Calculated properties

[DD-PBE0] willemite-type zinc orthogermanate: calculated maximum gap around the Fermi energy = 5.337 eV, calculated E_LUMO − E_HOMO = 5.337 eV; vs expt.: band gap = 4.68 eV
[HSE06] La2FeSnO6 [R-3] (remark: not the ground state; doubtful): calculated maximum gap around the Fermi energy = 2.993 eV
[r²SCAN] InGa6P7 [Imm2], neutral P vacancy defect (site 4 of 4), cell size N_atoms = 28: calculated maximum gap around the Fermi energy = 1.004 eV, calculated E_LUMO − E_HOMO = 0.000 eV
[HSE06] rubidium hexabromotellurate(IV) [I4/m], substitutional S on the Br site (1-fold site), 1/24 substitution: calculated maximum gap around the Fermi energy = 1.831 eV, calculated E_LUMO − E_HOMO = 0.643 eV, total spin moment per cell = 1 μ_B, largest single-site spin moment (m_max) = 0.233 μ_B; vs expt.: undoped Rb2TeBr6 (Fm-3m): optical gap = 2.07 eV (powder, UV-visible absorption edge)
[DD-r²SCANH] TaCoSi [F-43m]: calculated maximum gap around the Fermi energy = 1.733 eV, calculated E_LUMO − E_HOMO = 1.733 eV
[LDA] Cd2Zn5Te7 [P1], substitutional Al on the Zn site (site 2 of 5), 1/10 substitution: calculated maximum gap around the Fermi energy = 0.817 eV, calculated E_LUMO − E_HOMO = 0.000 eV
[AM05] AuAgF6 [P312]: calculated maximum gap around the Fermi energy = 0.623 eV, calculated E_LUMO − E_HOMO = 0.623 eV
[r²SCAN] MgAl2GeN4 [Pm], neutral native Ge interstitial, cell size N_atoms = 32: calculated maximum gap around the Fermi energy = 1.567 eV, calculated E_LUMO − E_HOMO = 1.567 eV
[HSE06] Sc5Al3N8 [P4mm], neutral antisite Al on the Sc sublattice (site 1 of 4), cell size N_atoms = 32: calculated maximum gap around the Fermi energy = 1.559 eV, calculated E_LUMO − E_HOMO = 1.559 eV
[r²SCAN] rutile titanium(IV) oxide, substitutional La on the Ti site, 12.5% La-doped: calculated maximum gap around the Fermi energy = 2.921 eV, calculated E_LUMO − E_HOMO = 0.000 eV; vs expt.: undoped TiO2 (rutile, P42/mnm): band gap = 3.0 eV
[HSE06] In2AlPSb2 [Cm]: calculated maximum gap around the Fermi energy = 0.789 eV, calculated E_LUMO − E_HOMO = 0.789 eV
[HSE06] Ga2S2Se [I41md]: calculated maximum gap around the Fermi energy = 3.484 eV, calculated E_LUMO − E_HOMO = 3.484 eV